DFT results

We ran MVS on Ga5Al3Te3Se5 [P3m1, #156] (at 1 GPa) and found that its calculated energy gap is 1.15 eV.

We ran PET-MAD-S 1.6 (machine-learned potential) on Ruddlesden–Popper Li2SrNb2O7 [I4/mmm, #139] (-1% biaxial strain in the (001) plane) and found that its energy difference ΔE with respect to the unstrained lattice is 2.378 meV/atom and its half-trace of the in-plane stress tensor (compression negative) is -3.258 GPa.

We ran PBEsol on Cs2NaNbOF5 [I4mm] (-0.5% uniaxial strain along [110]) and found that its cell volume per atom is 16.8 Å3/atom.

We ran HSE06 on Hf3Mn2Pd [P4/mmm, #123] (remark: doubtful: it includes the strain energy of another functional's geometry) and found that its E_f is 0.01 eV atom⁻¹.

Experimentally, Co2MnGa (L21 full Heusler (Cu2MnAl type), Fm-3m) has a saturation moment per atom of 1.012 μB (magnetometry). When Co2MnGa [Pm-3m, #221] is calculated with SOGGA (remark: doubtful: the result may owe much to the strain of another method's geometry), the total magnetic moment per atom is 1.08 Bohr magnetons per atom.

Measurements on Bi2O3 (P21/c) find a formation enthalpy of -137.1 kcal/mol (291 K). We ran RPA@r2SCAN on Bi2O3 [R3m] and found that its E_f is -1.15 eV atom⁻¹.

When Hg6S2SeTe3 [P3m1, #156] is calculated with PET-OMat-S (machine-learned potential), the cell volume per atom is 32.5 Å3/atom.

We ran PET-OMat-S (machine-learned potential) on CrHf2Pd [Fm-3m, #225] and found that its longitudinal wave velocity of the polycrystalline aggregate is 4.153 km s⁻¹, its v_t (polycrystal) is 1.949 km s⁻¹ and its elastic Debye temperature θ_D is 253.1 K.

When Zr2CoPdSi2 [C2/m, #12] is calculated with HSE06, the elastic Debye temperature θ_D is 520.8 K.

When VPt2S6 [P-3m1, #164] (at 2 GPa) is calculated with rev-vdW-DF2, the density of states within about 0.2 eV of the Fermi energy is 0.296 states/eV per atom, the spin polarization near the Fermi level is 69.49 %, the maximum site-projected spin moment is 1.238 μ_B, the magnetocrystalline anisotropy energy (MAE, easy axis positive) is 0.016 meV/atom, the K_MCA (> 0 for an easy axis) is 0.148 MJ/m³ and the orbital moment m_orb of the most strongly magnetic element is -0.027 μ_B.

Measurements on ZrSiO4 (I41/amd) find a volume of 10.93 Å³/atom (diffraction). When zirconium silicate [Cmmm, #65] is calculated with PBEsol, the cell volume per atom is 10.3 Å3/atom.

We ran PET-OMAD-S (machine-learned potential) on Ti4ZnRh [P4/nmm, #129] (+1.5% uniaxial strain along [110], other dimensions held) and found that its energy difference ΔE with respect to the unstrained lattice is 2.071 meV/atom and its σ (uniaxial, tension positive) is 2.891 GPa.

When KTlBiH [P3m1] (on the lattice of KInBiH) is calculated with PET-OMat-S (machine-learned potential), the bulk modulus is 18 GPa.

When CuGa2PSe2 [I-4m2] is calculated with r2SCAN, the E_f is -0.55 eV atom⁻¹.

We ran r2SCAN+D3(BJ) on Al6Se5S [P3m1, #156] (at 2 GPa) and found that its effective mass of electrons is 0.42 m_0.

We ran rVV10 on Ge6H14O5 [C2, #5] (at 3 GPa) and found that its directional harmonic mean hole mass ⟨1/m_h*⟩⁻¹ is 1.576 m_0.

When hexagonal niobium diboride (+2.4% biaxial strain in the (10-10) plane) is calculated with LDA, the cell volume per atom is 9.3 Å3/atom.

We ran HSE06 on VTaS4 [P21212] and found that its density of states within about 0.4 eV of the Fermi energy is 0.443 states/eV per atom.

We ran PET-OMat-S (machine-learned potential) on Ta3Nb2MoC6 [P3m1] and found that its lowest zone-center optical phonon frequency (negative if imaginary) is 64.50 1/cm.

We ran r2SCAN on Pd2PtC2 [C2, #5] (-4.5% biaxial strain in the (010) plane, other dimensions held) and found that its average distance from each atom to its closest neighbor is 1.996 Å, its shortest center-to-vertex distance in the Pd coordination polyhedron is 1.979 Å and its longest Pd–neighbour distance in the first coordination sphere is 2.138 Å.

We ran RPA@r2SCAN on Li2CdPbO4 [Cmmm, #65] and found that its ΔE vs. P2/m order is 9.978 meV/atom.

When VMo2NbSe8 [P2/m, #10] is calculated with PET-OMAD-S (machine-learned potential), the bulk modulus is 89 GPa.

When NiCr2SnO6 [R3, #146] is calculated with rigid-ion Morse (force field), the cell volume per atom is 10.5 Å3/atom.

Experiment gives P (Cmce) a volume of 19.03 Å³/atom (293 K, diffraction). We ran r2SCAN+D3(BJ) on A7 phosphorus and found that its cell volume per atom is 15.4 Å3/atom.

When Sc2TiInO6 [R3, #146] is calculated with r2SCAN, the cell volume per atom is 11.8 Å3/atom.

When ZrTi3Co2Ge2 [Pm, #6] is calculated with LDA, the density of states within about 0.2 eV of the Fermi energy is 0.893 states/eV per atom.

We ran vdW-DF-cx on TlPbBr3 [Pnma, #62] (remark: doubtful: it includes the strain energy of another functional's geometry) and found that its E_f is -1.17 eV atom⁻¹.

When CsRbMgFeH6 [P3m1, #156] is calculated with r2SCAN, the cell volume per atom is 15.7 Å3/atom.

When Ge5S3Te2 [Immm] is calculated with r2SCAN+rVV10, the E_f is -0.09 eV atom⁻¹.

We ran LDA on Sc2SbAs [R-3m] and found that its density of states within about 0.2 eV of the Fermi energy is 0.197 states/eV per atom and its average Fermi velocity is 6.320 10⁵ m/s.

We ran GW (G0W0@r2SCAN) on Pb2SnCdTe4 [R3m, #160] (R3m order with 20% unlike pairs) and found that its calculated energy gap is 0.37 eV.

We ran PET-OMAD-S (machine-learned potential) on Ge7Si2C3 [P3m1, #156] and found that its cell volume per atom is 16.2 Å3/atom.